Ba2BiFeS5 (Pnma): theory against experiment

Volume. Calculations give 27.32 Å³/atom with r2SCAN0, 27.3 Å³/atom with PBE0, 25.12 Å³/atom with PBEsol, 26.46 Å³/atom with r2SCAN+D3, 27.31 Å³/atom with HSE06, 29.07 Å³/atom with RPBE, 28.58 Å³/atom with revPBE, 23.98 Å³/atom with LDA, 28.44 Å³/atom with LAK, 25.18 Å³/atom with revPBE+D3, 27.3 Å³/atom with PBE, 27.15 Å³/atom with r2SCAN, 27.63 Å³/atom with PBE+U and 26.68 Å³/atom with r2SCAN+D4. Measurements give 26.52 Å³/atom (293 K, diffraction).

Band gap. Calculations give 0.77 eV with BLYP, 0.65 eV with PBEsol, 0.88 eV with revPBE, 3.00 eV with PBE0, 0.41 eV with LDA, 2.14 eV with HSEsol, 2.24 eV with HSE06, corrected for spin-orbit coupling, 1.32 eV with r2SCAN+D3, 0.74 eV with PBE+D3, 1.23 eV with r2SCAN+rVV10, corrected for spin-orbit coupling, 1.38 eV with r2SCAN, 2.18 eV with HSE06, 0.78 eV with PBE and 2.70 eV with B3LYP. Measurements give 1.28 eV (orthorhombic Pnma, powder, UV-vis-NIR absorption).